First-principles data

crystal & space group & case & method & remark & result & experimental value \\
\hline
lead monoselenide & Cmcm & two-dimensional (2D) nanosheet, 4 layers & DFT-LDA & - & ionization potential 4.72 eV & - \\
HfTiZr2O8 & P-1 & - & r2SCAN meta-GGA & doubtful: it includes the strain energy of another functional's geometry & formation energy -3.66 eV/atom & - \\
cubic barium metastannate & - & $\mathrm{O_{i}}$[0] defect, 40-atom cell, from the pure elements & PBE+D3 & doubtful: it includes the strain energy of another functional's geometry & formation energy 1.63 eV & - \\
GeSnSSe (11-20) & R3m & 4.0 Å film & DFT (PBEsol) & - & computed band gap 1.09 eV & - \\
PdNi2 & P-3m1 & - & DFT (PBEsol) & - & magnetic moment 0.56 μB/atom & - \\
HfTiSi$_{2}$ & P2$_{1}$/m & $\mathrm{V_{Ti}}$[0] defect, 32-atom cell, from the pure elements & vdW-DF-C09 & doubtful: it includes the strain energy of another functional's geometry & formation energy 3.50 eV & - \\
beta-bismuth tetratitanate & - & $\mathrm{V_{Bi}}$[0] defect, 34-atom cell, from the pure elements & DFT (PBE) & - & formation energy 6.14 eV & - \\
Li$_{5}$Sn$_{2}$ (0001) & R-3m & 13.2 Å film & LDA (VWN) & doubtful: it includes the strain energy of another functional's geometry & surface energy 0.89 J/m2 & - \\
MgZnS$_{2}$ & P-4m2 & - & DFT (PBEsol) & - & energy of mixing from ZnS and MgS in the F-43m structure 15.32 meV/atom & - \\
Cu2Sb-type manganese aluminum germanide & - & - & MACE-MPA-0 (machine-learned potential) & - & volume 14.7 Å³/atom & volume 15.15 Å³/atom (diffraction) \\
AgCuIn$_{4}$ & I422 & - & PET-OMat-S (machine-learned potential) & - & formation energy 0.01 eV/atom & - \\
rock-salt NaF & Fm-3m & Co substituting for Na, 1 in 16 & DFT (PBE) & - & net spin moment of the cell 2.031 μB; largest spin moment on one atom 1.847 μB & - \\
WMo$_{3}$Se$_{8}$ & P-6m2 & $\mathrm{Ta_{Mo}}$ defect (site 2 of 2), 1 in 9 & PBE+D3(BJ) & doubtful & net spin moment of the cell 0.127 μB; largest spin moment on one atom 0.029 μB & - \\
Cs2ZrF6 & P-3m1 & (10-10) surface, 5.4 Å film & DFT-LDA & - & electron affinity 0.85 eV & - \\
NiGaS2Cl2 & - & sheet & DFT (PBEsol) & doubtful & work function 5.63 eV & - \\
CuAgBr$_{2}$ & P-4m2 & $\mathrm{V_{Ag}}$[0] defect, 32-atom cell, from the pure elements & PW91 & doubtful: it includes the strain energy of another functional's geometry & formation energy -0.39 eV & - \\